Q: What does DFT-PBEsol give for the neutral point defect Co_Mn in MnCoP₆ (#12) (32 atoms per supercell, pure elements as reference)?
A: The formation energy is -1.1 eV.

Q: What does DFT-PBEsol give for a (110) slab of Y₂IrIn (#123) (film thickness 9.7 Å)?
A: The workfunction is 3.5 eV.

Task: estimate the DFT-HSE06 result for the (110) surface of MgNbCo2 (P4/mmm) (6.4 Å film).
Answer: net spin moment 0.5 μB per atom

Task: estimate the DFT-HSE06 result for a (112̄0) slab of ordered ZnS₀.₇₅Te₀.₂₅ (#160) (film thickness 9.8 Å).
Answer: avg. NN distance r_NN 2.344 angstrom, z_max − z_min of the slab's atomic positions 9.127 angstrom and shortest interatomic distance 2.263 angstrom

Q: What does DFT-HSE06 give for a neutral S vacancy (site 2 of 4) in CdZn5S4Te2 (P3m1) (36-atom cell)?
A: The calculated width of the largest electronic gap close to E_F is 0.963 eV and the calculated ε(lowest unoccupied) − ε(highest occupied) is 0.963 eV.

Q: What does rVV10 give for TaSn2S4Se2 (Cm)?
A: The mean atomic volume is 24 Å3/atom.

Task: estimate the mBEEF result for a (112̄0) slab of HgAsP (#156) (film thickness 7.0 Å) (remark: doubtful: it includes the strain energy of another functional's geometry).
Answer: surface energy per unit area 0.3 J m-2

Task: estimate the DFT-r2SCAN result for NiRhF6 (P312).
Answer: C44 61.62 GPa, highest spin moment of any atom 1.809 μB, Poisson's ratio (Voigt–Reuss–Hill average) 0.287, v_L (polycrystal) 5.353 km/s, speed of sound (shear waves, polycrystal) 2.928 km/s and Debye temperature from elastic constants 433.3 K

Task: estimate the DFT-PBEsol result for Mn₆BGe₂ (#189).
Answer: mean atomic volume 11 Å3/atom

Task: estimate the DFT-HSE06 result for Al2Ge2O7 (Fd-3m).
Answer: calculated energy band gap 4.6 eV

Q: What does HISS give for a (110) slab of HfZr₃CN₃ (#99) (film thickness 6.9 Å)?
A: The workfunction is 2.2 eV.

Q: What does DFT-r2SCAN give for a (112̄0) slab of MgCd₂ZnSe₄ (#156) (film thickness 6.3 Å)?
A: The electron affinity (EA) is 3.7 eV.

Q: What does r2SCAN+rVV10 give for the point defect Mn_Co (next to 9 Co and 3 Ir) in IrCo₅ (#189) (1/30 substitution) (remark: doubtful: it includes the strain energy of another functional's geometry)?
A: The substitution energy E_sub is 0.1 eV.

Q: What does HSE03 give for stannite Cu2ZnGeSe4 (I-42m) (remark: doubtful)?
A: The calculated width of the largest electronic gap close to E_F is 0.694 eV.
Measurements on Cu2ZnGeSe4 (phase not stated) find a band gap of 1.57 eV (300 K, direct, average or recommended value).

Task: estimate the r2SCAN+rVV10 result for the neutral point defect Vac_Se (site 2 of 2) in Mo₂VSe₂Te₄ (#156) (cell size N_atoms = 36).
Answer: total spin moment m_s of the cell 4.03 μB and highest spin moment of any atom 1.280 μB

Q: What does DFT-PBEsol give for a (010) slab of Mg₂NiGa₃ (#63) (film thickness 8.5 Å) (remark: doubtful)?
A: The electronic DOS in a window of about ±0.2 eV centered on the Fermi energy is 0.392 states/eV per atom.

Task: estimate the DFT-r2SCAN result for calcite-type FeBO3 (R-3c).
Answer: highest spin moment of any atom 3.940 μB
Experimentally, it has an ordered moment of 4.7 μB (for Fe, at 77 K).

Q: What does PBE0 give for F substituting for O (5-fold site) in Rb2Sb2Al2O7 (P-3m1) (1 in 14) (remark: doubtful)?
A: The calculated width of the largest electronic gap close to E_F is 2.247 eV.

Q: What does MACE-MPA-0 (machine-learned potential) give for the point defect Ni_Pd in PdBiSe (#198) (1/8 substitution)?
A: The substitution energy E_sub is 0.4 eV.

Task: estimate the rMS-RPBEl result for Ba₅Mg₄Au₄ (#2).
Answer: electronic DOS in a window of about ±0.4 eV centered on the Fermi energy 0.745 states/eV per atom

Task: estimate the DFT-HSE06 result for the neutral point defect V_Bi (site 2 of 2) in Sc₄AsSbBi₂ (#10) (cell size N_atoms = 32).
Answer: electronic DOS in a window of about ±0.4 eV centered on the Fermi energy 0.199 states/eV per atom

Task: estimate the HISS+SOC result for HgZn₄S₂Te₃ (#8).
Answer: calculated energy band gap 1.5 eV

Q: What does HISS give for a (001) slab of pyroxene CaZnGe₂O₆ (film thickness 10.5 Å)?
A: The calculated energy band gap is 5.3 eV.

Q: What does EV93 give for a (010) slab of BaTeI (#71) (film thickness 6.5 Å)?
A: The calculated E_g (direct) is 2.031 eV.